Computed values

## La2NTe [#129]
PBEsol results
cell volume per atom: 25.6 Å^3/atom

## UO3 [P212121]
HSE06 results
cell volume per atom: 13.8 Å^3/atom
experimental value: UO3 (Pm-3m): volume 18.06 Å³/atom (diffraction)